{"formula": "AuKO₂", "sg": "Cmcm", "case": "temperature: 300", "xc": "Boltzmann equation in PET-MAD, on a structure that the potential relaxed and DFT didn't", "mean LTC at 300 K (phonon Boltzmann equation, machine-learned force field) [W/mK]": 5.37, "BTE-calculated κ_latt in the direction of easiest heat flow at 300 K (ML interatomic potential) [W/mK]": 12.51, "lowest principal lattice thermal conductivity (LTC) at 300 K from a phonon BTE calculation with a machine learning potential (MLP) [W/mK]": 1.24, "κ_L,max/κ_L,min at 300 K (MLIP, BTE)": 10.12, "Tr(κ_L)/3 of the isotope-pure crystal at 300 K from the phonon Boltzmann equation with an ML interatomic potential [W/mK]": 5.40, "avg. phonon linewidth/frequency (300 K, BTE, ML potential) [%]": 3.0}
{"formula": "MgIn2SnP4", "sg": "I-4", "xc": "r2SCAN with spin-orbit coupling", "E_inv (r2SCAN, negative for inverted bands) [eV]": 1.27}
{"formula": "LiNaNb₂O₆", "sg": "R3", "xc": "the Bethe-Salpeter equation (on r2SCAN's bands)", "E_b^BSE (lowest singlet exciton) [eV]": 0.769, "energy offset ΔE of the lowest optically bright exciton from the lowest singlet state [meV]": 108, "energy of the first non-dark singlet exciton relative to the lowest singlet [meV]": 108, "first bright exciton's total oscillator strength [per nm³]": 0.18, "polarization-maximized oscillator strength of the lowest bright excitonic transition [per nm³]": 0.3, "E(S_1) − E(T_1) [meV]": 212.9}
{"formula": "CdLaMg", "sg": "P6̄m2", "xc": "PBEsol", "crystallographic density D_x [g/cc]": 5.87, "Fermi-level density of states [per eV per atom]": 0.78}
{"formula": "TlAlO2", "sg": "I-42d", "xc": "r2SCAN+rVV10", "highest Γ-point phonon frequency without LO–TO splitting [cm-1]": 878}
{"formula": "Li₂MgSb₂Zn", "sg": "I4̄2d", "xc": "optB86b-vdW", "calculated direct band gap [eV]": 1.09}
{"formula": "Ac₂NiPo₆", "sg": "Amm2", "xc": "r2SCAN+rVV10", "magnetic moment [μ_B/atom]": 0.00}
{"formula": "Br₄MgTe₂Y₂", "sg": "C2/m", "xc": "r2SCAN", "calculated E_g [eV]": 2.04}
{"formula": "PdRhTi₄", "sg": "Cmmm", "xc": "r2SCAN", "crystallographic density D_x [g/cc]": 7.12, "energy relative to the most stable decomposition products [meV per atom]": 14, "cohesive energy [eV per atom]": 5.26, "Fermi-level density of states [per eV per atom]": 0.64}
{"formula": "WMo2Se4S2", "sg": "P3m1", "xc": "r2SCAN+D4", "volume [Å³ per atom]": 19.9}
{"formula": "Cs₂I₆Zr", "sg": "P3̄m1", "xc": "HSE06", "calculated direct band gap [eV]": 2.61}
{"formula": "B2 OsZr", "xc": "r2SCAN", "ρ_ph(300 K) along the best-conducting direction (r2SCAN) [uOhm cm]": 4.07, "r2SCAN electrical resistivity anisotropy ratio (max/min)": 1, "r2SCAN electron-phonon resistivity at 77 K in the Ziman approximation [uOhm cm]": 0.54, "phonon-limited temperature coefficient of resistivity α (r2SCAN, 300 K) [% per K]": 0.37, "electron transport lifetime τ_tr at 300 K (Drude model, r2SCAN) [fs]": 51.6, "unscreened plasma frequency ω_p from the r²SCAN functional [eV]": 4.82}
{"formula": "InLiMg₄", "sg": "Amm2", "case": "temperature: 300", "xc": "self-consistent phonons (a learned potential corrected by PBEsol, on DFT's structure as the potential relaxed it when warm)", "lowest static phonon frequency in the superlattice at 300 K (SCPH, PBEsol-corrected potential) [cm-1]": 31, "static SCPH frequency of the lowest cell-doubling mode at 300 K with a PBEsol-corrected potential [cm-1]": 52, "lowest optical phonon frequency at Γ in the static limit at 300 K from SCPH with a PBEsol-corrected interatomic potential [cm-1]": 108, "anharmonicity score σ^A at T = 300 K from SCPH using an ML potential corrected to PBEsol": 0.29, "SCPH volume V at T = 300 K using an interatomic potential corrected to PBEsol [Å³ per atom]": 22.03, "phonon free energy F_ph (300 K, SCPH, PBEsol-corrected machine-learning force field) [meV per atom]": -20.3}
{"formula": "BaKP₂Si", "sg": "Fmmm", "xc": "r2SCAN", "crystallographic density D_x [g/cc]": 2.89, "energy relative to the most stable decomposition products [meV per atom]": 147, "cohesive energy [eV per atom]": 3.58}
{"formula": "AsLiSe₂Zn₃", "sg": "Imm2", "xc": "HSE06", "volume [Å³ per atom]": 20.9}
{"formula": "H₄MgNa₂", "sg": "I4/mmm", "xc": "r2SCAN+rVV10", "magnetic moment [μ_B/atom]": 0.00}
{"formula": "Al₆Li₂Pt₃", "sg": "P3̄m1", "case": "pH: 7", "xc": "a Pourbaix diagram (r2SCAN, with tabulated energies of ions and oxides)", "Gibbs free energy relative to the stable Pourbaix phases at 1.23 V and pH 7 [eV per atom]": 4.59, "atomic fraction lost to dissolution or gas evolution at pH 7 and 1.23 V (excluding O and H) [%]": 18, "V(O-containing solid products)/V(parent) at pH 7, E = 1.23 V": 2.3}
{"formula": "Na2MgSnTe4", "sg": "I-4", "xc": "DD-r2SCANH with spin-orbit coupling", "DD-r2SCANH minimum direct gap minus fundamental gap [eV]": 0.27}
{"formula": "NbBO4", "sg": "I41/amd", "xc": "r2SCAN", "crystallographic density D_x [g/cc]": 5.23, "energy relative to the most stable decomposition products [meV per atom]": -46, "cohesive energy [eV per atom]": 6.76, "experiment": "density = 5.27 g/cm³ (zircon type, X-ray density)"}
{"formula": "Li2InGa", "sg": "F-43m", "xc": "PBEsol", "electrical resistivity at 300 K [uOhm cm]": 41.5}
{"formula": "LiCaAl2", "sg": "R-3m", "xc": "anisotropic Eliashberg theory in PBEsol", "superconducting transition temperature from anisotropic Eliashberg theory [K]": 0.4}
{"formula": "CoLi₃N₂", "sg": "Immm", "xc": "r2SCAN", "volume [Å³ per atom]": 9.1}
{"formula": "NaPd₃SiSn", "sg": "Imm2", "xc": "r2SCAN, from the optical spectrum", "free-carrier plasma energy [eV]": 2.85}
{"formula": "SrCa3N2Br2", "sg": "Pm", "xc": "crystal optics for second-harmonic generation (r2SCAN's bands, shifted to HSE06's gap)", "minimum phase-matchable second-harmonic wavelength λ_SH [nm]": 822, "birefringence (λ = 1064 nm)": 0.034}
{"formula": "LiS₂Sb", "sg": "P2₁/m", "xc": "r2SCAN", "magnetic moment [μ_B/atom]": 0.00}
{"formula": "AlAuS₂", "sg": "R3̄m", "xc": "r2SCAN", "magnetic moment [μ_B/atom]": 0.00}
{"formula": "ThTl3", "sg": "Pm-3m", "xc": "r2SCAN", "ρ_ph(300 K) along the best-conducting direction (r2SCAN) [uOhm cm]": 12.51, "r2SCAN electrical resistivity anisotropy ratio (max/min)": 1, "r2SCAN electron-phonon resistivity at 77 K in the Ziman approximation [uOhm cm]": 2.85, "phonon-limited temperature coefficient of resistivity α (r2SCAN, 300 K) [% per K]": 0.34, "electron transport lifetime τ_tr at 300 K (Drude model, r2SCAN) [fs]": 9.1, "unscreened plasma frequency ω_p from the r²SCAN functional [eV]": 6.55}
{"formula": "NaTl3Se4", "sg": "I422", "case": "element: Na", "xc": "PBEsol, harmonic", "minimum PBEsol ω_opt at Γ (< 0 if imaginary) [cm-1]": 26, "GGA-PBEsol frequency of the top Gamma-point phonon excluding the LO shift [cm-1]": 194, "minimum phonon wavenumber over wave vectors that double the unit cell (DFT-PBEsol, negative when imaginary) [cm-1]": 20, "PBEsol frequency of the most unstable phonon mode (negative, or 0 if no mode is unstable) [cm-1]": 0, "PBEsol highest phonon frequency ω_max [cm-1]": 194, "PBEsol mean phonon frequency ⟨ω⟩ [cm-1]": 91}
{"formula": "Nb5Pd4As4", "sg": "I4/m", "xc": "r2SCAN", "ΔH_f [eV per atom]": -0.57}
{"formula": "NaSnN", "sg": "P63mc", "xc": "r2SCAN, of the electrons alone, at long wavelengths", "n": 2.710, "birefringence": 0.573}
{"formula": "Al₃Cu₇Ni₂Zn₇", "sg": "R3m", "xc": "r2SCAN", "ΔH_f [eV per atom]": -0.23}
{"formula": "β-CuGaO₂", "xc": "r2SCAN+rVV10 with independent particles and HSE06's gap, at long wavelengths", "long-wavelength birefringence in the independent-particle approximation": 0.107, "long-wavelength refractive index (IPA)": 2.25}